Computed values

formula  symmetry  method  calculated band gap [eV]  observed
cubic Cs2TlFeF6  #225  r2SCAN+U  3.0  -
orthorhombic BaLaGaO4  #62  HSEsol  5.6  -
hexagonal K7As3  #194  HSE06  0.3  -
monoclinic KSr2LaTe4  #11  HSE06  1.3  -
TlAgW2O8  P-1  HSE06  1.1  -
monoclinic MgP2O4F4  #15  r2SCAN+rVV10  6.6  -
triclinic Zn3Ga2Te2O12  #1  r2SCAN  2.4  -
monoclinic CuSiO3 (copper(II) metasilicate)  #15  rev-vdW-DF2  0.6  CuSiO3 (dehydrated dioptase, R-3): band gap 3.52 eV (powder, 300 K, UV-VIS reflectance)